Simulation summary

1. monoclinic ordered Hg0.5Zn0.5Se (Cm, monoclinic), +0.75% axial strain in the [11-20] direction: BEEF-vdW ΔE vs. the undeformed cell 0.140 meV per atom, σ (uniaxial, tension positive) 0.307 GPa
2. trigonal CsNa2Cl3 (P-3m1, trigonal): PBEsol calculated smallest direct gap 4.551 eV
3. orthorhombic MoIr2Co (Cmcm, orthorhombic): MACE-MPA-0 (machine-learned potential) polycrystalline shear modulus in the Voigt-Reuss-Hill approximation 177.1 GPa, Young's modulus (Voigt–Reuss–Hill average) 449.8 GPa, VRH Poisson's ratio 0.270, longitudinal acoustic velocity (polycrystalline average) 5.852 km s⁻¹, v_t (polycrystal) 3.287 km s⁻¹, Debye temperature Θ_D from the average sound velocity 455.6 K
4. orthorhombic CuCd2ScTe4 (Fmm2, orthorhombic): HSE06 lattice parameter along the a axis 9.092 angstrom, b-axis length 9.094 angstrom, c-axis length 12.77 angstrom, density ρ 5.309 g/cc, average nearest-neighbour interatomic distance 2.706 angstrom
5. inverse perovskite Ca3SnO, -1.5% axial strain in the [111] direction: PBEsol volume 21.5 Å^3/atom [experiment: unstrained Ca3SnO (Pm-3m): volume 22.59 Å³/atom (diffraction)]
6. cubic YB6 (Pm-3m, cubic): r2SCAN bulk modulus B_0 179 GPa [experiment: bulk modulus 165.9 GPa (cubic CaB6-type, 300 K, synchrotron X-ray diffraction in diamond anvil cell)]
7. orthorhombic Hf2W2N3 (Imm2, orthorhombic): PBEsol ΔH_f -0.99 eV/atom
8. cubic HfZrRuCo (F-43m, cubic): r2SCAN ΔH_f -0.56 eV/atom
9. Cu2CdSiS4 (C2): GW (G₀W₀@r2SCAN) calculated band-gap energy 2.01 eV [experiment: Cu2CdSiS4 (wurtz-stannite, Pmn21): band gap 2.45 eV (300 K, indirect)]
10. rhombohedral Mg4RhPd2Ag (R-3m, rhombohedral): r2SCAN lattice parameter along the a axis 4.479 angstrom, c-axis length 21.95 angstrom, density ρ 6.802 g/cc, average nearest-neighbour interatomic distance 2.686 angstrom
11. Mn3Ga (Pm-3m): LDA near-Fermi-level density of states (DOS, window half-width ≈ 0.2 eV) 1.303 states/eV per atom, mean Fermi velocity ⟨v_F⟩ 2.038 10⁵ m/s, spin polarisation near the Fermi level 58.39 %, maximum spin magnetic moment on a single atom 1.254 μB [experiment: Mn3Ga (I4/mmm): ordered moment 3 μB (powder, for Mn, neutron diffraction)]
12. H4NI (P4/nmm): SCAN+rVV10 volume 13.1 Å^3/atom
13. monoclinic Mn4CuAgGa2 (Pm, monoclinic): HSE06 calculated band-gap energy 0.00 eV
14. orthorhombic Ge2N2O (Imm2, orthorhombic), under biaxial strain of +1% in the (100) plane: r2SCAN+rVV10 volume 13.9 Å^3/atom [experiment: unstrained Ge2N2O (Cmc21): volume 13.68 Å³/atom (diffraction)]
15. alpha-Y2Si2O7 (P-1), -1% uniaxial strain along [001]: HSE06 calculated band-gap energy 6.53 eV
16. monoclinic CuGaTe2 (Pm, monoclinic): rev-vdW-DF2 volume 25.8 Å^3/atom
17. tetragonal MnTe (P4_2/mnm, tetragonal): PBEsol+SOC (remark: not the ground state) near-Fermi-level density of states (DOS, window half-width ≈ 0.2 eV) 0.531 states/eV per atom, maximum spin magnetic moment on a single atom 4.269 μB, maximum absolute site-resolved orbital moment m_orb 0.026 μB [experiment: MnTe (NiAs type, P63/mmc): ordered moment 5 μB (for Mn)]
18. monoclinic La6SbPO6 (Cm, monoclinic): BEEF-vdW (remark: doubtful: it includes the strain energy of another functional's geometry) ΔH_f -2.91 eV/atom
19. monoclinic SiO2 (P2_1/c, monoclinic): rev-vdW-DF2 calculated smallest direct gap 6.341 eV [experiment: SiO2 (P42/mnm): optical gap 8.75 eV (single crystal, 290 K, optical absorption threshold)]
20. tetragonal ordered Ta0.125Nb0.875 (I4/mmm, tetragonal): GFN1-xTB (tight binding) volume 18.8 Å^3/atom
21. trigonal RbTlZn2Bi2 (P-3m1, trigonal): LDA near-Fermi-level density of states (DOS, window half-width ≈ 0.2 eV) 0.105 states/eV per atom
22. monoclinic Pb3SSe2 (C2/c, monoclinic): HSE12s calculated band-gap energy 0.76 eV
23. hexagonal HgBeP (P6_3/mmc, hexagonal): r2SCAN ΔH_f 0.09 eV/atom
24. tetragonal NiCu6Al (P4/mmm, tetragonal): MACE-MPA-0 (machine-learned potential) polycrystalline shear modulus in the Voigt-Reuss-Hill approximation 54.11 GPa, Young's modulus (Voigt–Reuss–Hill average) 143.2 GPa, elastic stiffness constant C11 170.1 GPa, elastic stiffness constant C12 113.2 GPa, elastic stiffness constant C13 121.0 GPa, elastic stiffness constant C33 166.2 GPa